Computed values

| Formula | Symmetry | System | Functional | Remark | Result | lab value |
|---|---|---|---|---|---|---|
| ScNbSn | P4/nmm | - | r2SCAN | - | lattice constant a 4.092 Å; lattice constant c 7.746 Å; density 6.569 g/cm³; mean distance to the nearest neighbour 2.924 Å; mean distance from Sn to its 9 nearest neighbours 2.945 Å | - |
| aluminium monoselenide (AlSe) | Immm, orthorhombic | - | r2SCAN | - | density of states within about 0.4 eV of the Fermi level 0.385 states/eV per atom; highest zone-centre vibration of the computed cell 306.1 cm⁻¹ | - |
| Ba₂AuSb | P4/mmm, tetragonal | - | PBEsol | - | elastic Debye temperature 165.2 K | - |
| SrIn2S4 | I422 | - | PBEsol | - | hole mass (harmonic mean over directions) 0.850 m_e; shear modulus (Hill average) 19.46 GPa; Young's modulus (Hill average) 49.23 GPa; elastic constant C11 55.54 GPa; elastic constant C12 19.71 GPa | - |
| B₇As₂Sb₅ | R3m, rhombohedral | - | MACE-MPA-0+D3(BJ) (machine-learned potential) | - | elastic constant C44 47.86 GPa; Poisson's ratio (Hill average) 0.324; Vickers hardness (empirical estimate) 7.981 GPa; longitudinal speed of sound in a polycrystal 5.880 km/s; transverse speed of sound in a polycrystal 3.004 km/s; elastic Debye temperature 390.5 K | - |
| thallium indium selenide (TlInSe₂) | R3m, rhombohedral | - | r2SCAN | - | lattice constant a 4.033 Å; lattice constant c 23.23 Å; density 7.265 g/cm³; mean distance to the nearest neighbour 2.908 Å | TlInSe2 (tetragonal, I4/mcm): density = 7.18 g/cm³ (single crystal, 293 K) |
| RbLaPbF6 | P3 | - | LDA | - | theoretical band gap 5.1 eV | - |
| MnCuGa | P63/mmc | +2.4% biaxial strain in the (11-20) plane | r2SCAN | - | net moment 1.2 μB per atom | - |
| K₂LiScI₃Br₃ | Cm, monoclinic | - | r2SCAN+D3(BJ)-ATM | - | mean electronic relative permittivity 3.576; long-wavelength refractive index (mean over directions) 1.891 | - |
| Ag₃CuCl₄ | I-42m, tetragonal | - | GFN1-xTB (tight binding) | - | mean electron mass 0.81 electron masses | - |
| Ca₆AgAuIn₄ | I4/mmm, tetragonal | - | HSEsol | - | theoretical band gap 0.0 eV | - |
| monoclinic GaTe | C2/m | - | HSE06+D3(BJ) | - | theoretical band gap 1.5 eV | band gap = 1.66 eV (layered, 300 K) |
| HgNi | Pm-3m | -2.25% biaxial strain in the (001) plane | r2SCAN | - | lowest optical phonon at the zone centre (negative if imaginary) 169.7 cm⁻¹ | - |
| trichloroborane (BCl₃) | P6₃/m, hexagonal | at 4 GPa | r2SCAN+D3(BJ) | - | volume 20 Å³ per atom | BCl3 (P63/m) at ambient pressure: volume = 26.21 Å³/atom (diffraction) |
| ordered Be₂Si₀.₅Ge₀.₅ | R-3m, rhombohedral | - | PET-OMAD-S (machine-learned potential) | - | volume 12 Å³ per atom | - |
| MgScNiCu | F-43m, cubic | - | PBEsol | without LO-TO splitting | top optical phonon 292 cm⁻¹ | - |
| MgYAlGe₂ | P3m1, trigonal | - | PBEsol | - | energy of formation -0.5 eV per atom | - |
| ScB₃N₄ | Pm, monoclinic | - | PET-MAD-S 1.6 (machine-learned potential) | - | volume 8 Å³ per atom | - |
| BaSr3Zn4O8 | Pm | - | PBEsol | - | static permittivity 15 | - |
| MgSnSe2 | R-3m | - | LDA | doubtful: it includes the strain energy of another functional's geometry | energy of formation -0.8 eV per atom | - |
| MgTl₂SiSe₄ | I-42m, tetragonal | +2% biaxial strain in the (001) plane | SCAN | - | energy relative to the unstrained cell 3.511 meV/atom; mean in-plane stress, positive in tension 1.052 GPa | - |
| CsPbGaCl6 | P312 | on the lattice of CsPbInCl6 | PBEsol | - | theoretical smallest direct gap 3.526 eV | - |
| Cu₂NiSiO₄ | P2/m, monoclinic | -0.8% uniaxial strain along [001] | PBEsol | - | largest spin moment on one atom 1.510 μB; energy relative to the unstrained cell 0.548 meV/atom; uniaxial stress, positive in tension -2.207 GPa | - |
| Ca2CuNiIn4 | Amm2 | - | MACE-MPA-0 (machine-learned potential) | - | bulk modulus 49 GPa | - |
| CsAuBr6 | R-3 | - | HSE06 | - | theoretical band gap 1.5 eV | - |
| perovskite cadmium titanium oxide | Pnma, orthorhombic | - | PET-MAD-S 1.6 (machine-learned potential) | - | highest zone-centre vibration of the computed cell 770.2 cm⁻¹ | - |
| ordered Mo₀.₂₅W₀.₇₅Ge₂ | Immm, orthorhombic | - | PBEsol | - | volume 15 Å³ per atom | - |
| HfGe2 | Cmcm | +2% uniaxial strain along [001] | rev-vdW-DF2 | - | theoretical band gap 0.0 eV | unstrained HfGe2 (Cmcm): band gap = 0 eV (a metal, no gap) |
| NaLiO | F-43m | - | HISS | - | theoretical smallest direct gap 5.673 eV | - |
| RuNiAgAl₂ | I4mm, tetragonal | +2.25% biaxial strain in the (001) plane, other dimensions held | LDA (VWN) | - | theoretical band gap 0.0 eV | - |
| LiYPdGe | F-43m | - | QSGW | - | theoretical band gap 0.7 eV | - |
| half-Heusler ErPdBi | - | - | PBEsol | - | lowest optical phonon at the zone centre (negative if imaginary) 113.8 cm⁻¹ | - |